Simulation summary

r²SCAN gives AuCu3-type YIn3 (space group Pm-3m) a polycrystalline longitudinal sound velocity of 3.663 km s⁻¹, a polycrystalline transverse sound velocity of 1.964 km s⁻¹ and a Debye temperature Θ_D from the average sound velocity of 224.4 K.

GGA-PBE gives Al4AsN3 (space group #215) (remark: doubtful) a Hill-averaged shear modulus G_H of 66.27 GPa, an aggregate Young's modulus Y (VRH) of 171.7 GPa, a single-crystal elastic constant C11 of 203.9 GPa, a single-crystal elastic constant C12 of 108.2 GPa, a single-crystal elastic constant C44 of 82.46 GPa and a ν (Hill average) of 0.296.

GGA-PBEsol gives InScY2N4 (space group #160) (-1.5% isotropic strain within the (0001) plane) (remark: without LO-TO splitting) a highest-frequency Γ mode without LO–TO splitting of 603 cm⁻¹.

GGA-PBEsol predicts that Ge5Si (space group #44) (remark: doubtful) has an electron band mass of 0.12 m0.

Stillinger-Weber (force field) gives Cd3HgS3Se (space group #156) a single-crystal elastic constant C44 of 31.14 GPa, a ν (Hill average) of 0.264, a polycrystalline longitudinal sound velocity of 4.287 km s⁻¹, a polycrystalline transverse sound velocity of 2.428 km s⁻¹ and a Debye temperature Θ_D from the average sound velocity of 272.8 K.

PBE+D3(BJ) gives BiAuAsI (space group #160) (lattice fixed to that of AuBiAsBr) (remark: without LO-TO splitting) a highest-frequency Γ mode without LO–TO splitting of 279 cm⁻¹.

SevenNet-0+D3(BJ) (machine-learned potential) predicts that TiSiO4 (space group #216) (+0.75% isotropic strain within the (001) plane) has a volume of 20.8 Å³/atom.

GGA-PBE predicts that Fe4TiLaSi4 (space group #12) (+3% strain applied along the [010] axis) has a near-Fermi-level density of states (DOS, window half-width ≈ 0.2 eV) of 0.869 states/eV per atom, an energy relative to the unstrained structure of 5.580 meV per atom and a uniaxial normal stress (compression negative) of 4.532 GPa.

GGA-PBEsol gives TaSiC2 (space group P63mc) (remark: without LO-TO splitting) a highest-frequency Γ mode without LO–TO splitting of 732 cm⁻¹.

Experiment gives Ge (Fd-3m) a volume of 22.64 Å³/atom (298 K, diffraction). SevenNet-l3i5 (machine-learned potential) gives diamond-cubic Ge a volume of 23.8 Å³/atom.

PET-MAD-S 1.6 (machine-learned potential) gives Pb4S3Se (space group R-3m) (-0.8% uniaxial strain along [0001]) a lowest optical phonon frequency at Γ (imaginary shown as negative) of 34.26 cm⁻¹.

Measurements on TiCaO3 (orthorhombic perovskite, Pnma) find a bulk modulus of 181 GPa (300 K, high-pressure XRD equation of state). r²SCAN predicts that cubic perovskite TiCaO3 has a bulk modulus K of 195 GPa.

In the lab, Mn3Ge (P63/mmc) shows an ordered moment of 2 μB (hexagonal, for Mn, neutron diffraction). DFT-LDA gives Mn3Ge (space group #194) a near-Fermi-level density of states (DOS, window half-width ≈ 0.2 eV) of 1.451 states/eV per atom, a spin polarization P close to the Fermi level of 52.75 % and a maximum local spin moment of 1.231 μB.

GGA-PBE gives LiNa7B4O10 (space group #1) (+1% isotropic strain within the (001) plane) a computed min. direct gap of 3.693 eV.

GGA-PBEsol predicts that GaB2N2Sb (space group #156) has a crystal density of 5.731 g cm⁻³, a mean NN distance of 1.816 Å, an a of 3.181 Å, a length of lattice vector c of 7.971 Å and a ⟨d⟩ from the Sb site to its 4 NNs of 2.184 Å.

rVV10 gives Sn3ZnO4 (space group #99) (remark: doubtful) an electron band mass of 0.73 m0.

r²SCAN predicts that Mo7WN8 (space group #187) (+1% strain applied along the [0001] axis) has a volume of 10.1 Å³/atom.

GGA-PBE predicts that Al2Ga2SiO8 (space group C2/m) has a volume of 10.2 Å³/atom.

HSE06@PBE predicts that LaAgNCl (space group #160) (+3% isotropic strain within the (0001) plane) has a computed min. direct gap of 3.549 eV.

HSE06@PBE gives a 2D form of HfSSe a valence band maximum below the vacuum level of 6.31 eV.

r²SCAN gives corundum-type Nb2Co4O9 a net spin moment of 0.00 μB/atom.

GGA-PBE predicts that MoVS2Se2 (space group #187) (at a pressure of 1.5 GPa) has a net spin moment of 0.14 μB/atom.

r²SCAN gives RhCo3O6 (space group Pc) a maximum local spin moment of 2.310 μB.

Experiment gives Sn (I41/amd) a volume of 27.05 Å³/atom (diffraction). GFN1-xTB (tight binding) gives Sn (space group #194) a volume of 34.5 Å³/atom.